{"compound": "V3W5", "space_group": "Im-3m, No. 229", "system": "lattice parameters set to Ta3W5 values", "method": "HSE", "density of states within about 0.2 eV of the Fermi level [states/eV per atom]": 0.474}
{"compound": "YRu2Ge2", "space_group": "I4/mmm, No. 139", "system": "lattice parameters set to CaRu2Ge2 values", "method": "HSE", "density of states within about 0.2 eV of the Fermi level [states/eV per atom]": 0.343}
{"compound": "ilmenite-type ZnGeO3", "system": "+3% biaxial (11-20) strain at constant perpendicular cell length", "method": "RS-DDH", "theoretical smallest direct gap [eV]": 4.675}
{"compound": "CaF2", "space_group": "Fm-3m, No. 225", "system": "under uniaxial strain of -1.5% in the [111] direction", "method": "GGA-PBEsol", "energy relative to the unstrained cell [meV/atom]": 1.017, "uniaxial stress, positive in tension [GPa]": -1.383}
{"compound": "CaFe2I6", "space_group": "C2/m, No. 12", "system": "lattice parameters set to PbFe2I6 values", "method": "r2SCAN+rVV10", "magnetic moment [μB/atom]": 0.89}
{"compound": "rock-salt CaO", "system": "(111) biaxial strain, ε = -0.8%", "method": "LDA", "energy relative to the unstrained cell [meV/atom]": 1.451, "mean in-plane stress, positive in tension [GPa]": -2.152}
{"compound": "ordered MgSe0.4Te0.6", "space_group": "I-4m2, No. 119", "system": "under uniaxial strain of -1.6% in the [001] direction", "method": "r²SCAN", "lowest optical phonon at the zone centre (negative if imaginary) [cm⁻¹]": 43.00, "mean electronic relative permittivity": 4.747, "long-wavelength refractive index (mean over directions)": 2.179, "birefringence (extraordinary less ordinary index)": -0.002}
{"compound": "Cd4Hg2S3TeSe2", "space_group": "Cm, No. 8", "system": "(001) biaxial strain, ε = -3.6%", "method": "Stillinger-Weber (force field)", "lowest optical phonon at the zone centre (negative if imaginary) [cm⁻¹]": 52.19}
{"compound": "Ir4Ga3Ge", "space_group": "P4/mmm, No. 123", "method": "GGA-PBEsol", "volume [Å³/atom]": 13.9}
{"compound": "TaMo6", "space_group": "R-3m, No. 166", "system": "(0001) biaxial strain, ε = +1%", "method": "r²SCAN", "remark": "without LO-TO splitting", "highest zone-center phonon [cm-1]": 235}
{"compound": "Mg2YNbO6", "space_group": "R3", "system": "on the lattice of Mg2ScNbO6", "method": "HSE06+BSE", "binding energy of the lowest direct exciton [eV]": 1.109, "energy of the lowest bright exciton [eV]": 4.370, "refractive index at 589 nm with excitons": 2.131}
{"compound": "Ga", "space_group": "Cmcm", "system": "at 12 GPa", "method": "LDA", "remark": "without LO-TO splitting", "highest zone-center phonon [cm-1]": 236, "experiment": "Ga (Cmce) at ambient pressure: highest zone-centre phonon 246 cm⁻¹ (Raman scattering)"}
{"compound": "Ca4PdPtAu2P4", "space_group": "Imm2, No. 44", "method": "r2SCAN-L", "remark": "doubtful", "density of states within about 0.4 eV of the Fermi level [states/eV per atom]": 0.298}
{"compound": "VCrPt4", "space_group": "Pmmm, No. 47", "system": "under uniaxial strain of -3% in the [010] direction", "method": "r²SCAN", "remark": "doubtful", "density of states within about 0.2 eV of the Fermi level [states/eV per atom]": 0.753, "spin polarisation near the Fermi level [%]": 22.75, "largest spin moment on one atom [μB]": 2.794, "energy relative to the unstrained cell [meV/atom]": 6.619, "uniaxial stress, positive in tension [GPa]": -4.636}
{"compound": "W4Nb2C3Si3", "space_group": "P3m1", "method": "LDA (VWN)", "density of states within about 0.4 eV of the Fermi level [states/eV per atom]": 0.461}
{"compound": "BaCu2", "space_group": "Cmmm, No. 65", "method": "r2SCAN+rVV10+SOC", "density of states within about 0.4 eV of the Fermi level [states/eV per atom]": 0.437}